DFT results

NiIn (P3m1), on the lattice of AgIn
functional: r²SCAN
remark: doubtful
average DOS within approximately ±0.2 eV of the Fermi level: 0.818 states/eV per atom
Fermi velocity averaged over the Fermi surface: 3.461 10⁵ m/s

MoSe2, sheet, +3% biaxial strain in its plane
functional: PBE0@PBE
ionization potential (IP): 5.98 eV

cubic KBH4 (No. 216)
functional: WC
directional harmonic mean hole mass ⟨1/m_h*⟩⁻¹: 1.452 m_0

Mg4NSbBr2 (No. 119)
functional: GGA-PBEsol
V/N: 20.8 Å³/atom

PbCuTe2 (P4/mmm)
functional: r²SCAN
remark: doubtful: it includes the strain energy of another functional's geometry
formation energy: 0.03 eV atom⁻¹

1T-TiSe2, under an applied pressure of 1.5 GPa
functional: rev-vdW-DF2
V/N: 20.7 Å³/atom
lab value: TiSe2 (P-3m1) at ambient pressure: volume = 21.80 Å³/atom (diffraction)

MoVS4 (No. 187), (0001) in-plane biaxial strain of +1%
functional: DFT-LDA
total magnetic moment per atom: 0.07 μ_B/atom

CdZnSn4O10 (Amm2), +2% biaxial strain in the (010) plane
functional: r²SCAN
remark: doubtful
strain-induced change in total energy: 7.871 meV atom⁻¹